Simulation summary

formula & space group & system & theory & remark & result & observed \\
\hline
CrI2 & P2_1, #4 & -2% uniaxial strain along [100] & PBE+D3(BJ) & - & longest distance from Cr to its first shell of neighbours 2.729 Å; mean transverse strain 0.550 % & - \\
AsB6N3P2 & Cm, #8 & +3% biaxial strain in the (001) plane & DFT-LDA & - & computed band gap 0.0 eV & - \\
RuSe2 & Pa-3, #205 & - & DFT (PBE) & - & lowest optical phonon at the zone centre (negative if imaginary) 127.5 cm⁻¹ & - \\
BiFeO2S & P4mm, #99 & +1.5% uniaxial strain along [110] & DFT (PBE) & - & lattice constant a 3.840 Å; lattice constant c 5.637 Å; density 6.570 g/cm³; mean distance to the nearest neighbour 2.136 Å; shortest distance from Bi to its first shell of neighbours 2.373 Å; longest distance from Bi to its first shell of neighbours 2.373 Å & - \\
B1 AlN & - & -1% uniaxial strain along [111] & MEAM (force field) & without LO-TO splitting & highest zone-center phonon 468 cm⁻¹ & AlN (F-43m): highest zone-centre phonon = 646 cm⁻¹ (film, infrared spectroscopic ellipsometry) \\
Ag2AlSc & Fm-3m, #225 & - & PET-MAD-S 1.6 (machine-learned potential) & - & volume 18 Å³ per atom & volume = 17.68 Å³/atom (diffraction) \\
CrO4V & I4_1md, #109 & - & WC & - & magnetic moment 0.5 μB per atom & - \\
I3MnO9 & P2_1, #4 & - & PBE+U & - & magnetic moment 0.3 μB per atom & - \\
hexagonal O3W & P6/mmm, #191 & - & PET-OMat-S (machine-learned potential) & doubtful & energy relative to the Pbca structure 2.96 meV/atom & - \\
O3PbZr & Amm2, #38 & at 1.5 GPa & DFT-LDA & - & computed smallest direct gap 2.793 eV & - \\
CN2VZr2 & P3m1, #156 & on the lattice of HfZr2CN2 & DFT (PBE) & - & mean distance to the nearest neighbour 2.249 Å; mean distance from the V site to its 6 nearest neighbours 2.262 Å & - \\
ordered Ge0.4Si0.6 & Cm, #8 & - & DFT (PBEsol) & doubtful & electron effective mass 0.24 electron masses & - \\
ordered MoSe0.75S1.25 & Cm, #8 & - & r2SCAN+rVV10 & - & hole mass (harmonic mean over directions) 0.803 m_e & - \\
Ga7Te10 & R32, #155 & +1% biaxial strain in the (0001) plane & DFT (PBE) & - & hole mass (harmonic mean over directions) 2.292 m_e; energy relative to the unstrained cell 0.433 meV/atom; mean in-plane stress, positive in tension 0.320 GPa & - \\
Ti3Mo3C4Si2 & P3m1 & +0.8% biaxial strain in the (0001) plane & PET-OMAD-S (machine-learned potential) & - & energy relative to the unstrained cell 1.242 meV/atom; mean in-plane stress, positive in tension 2.086 GPa & - \\
Ge2NbSi2W & Cm, #8 & -1% biaxial strain in the (001) plane & revPBE & - & density of states within about 0.2 eV of the Fermi level 0.275 states/eV per atom & - \\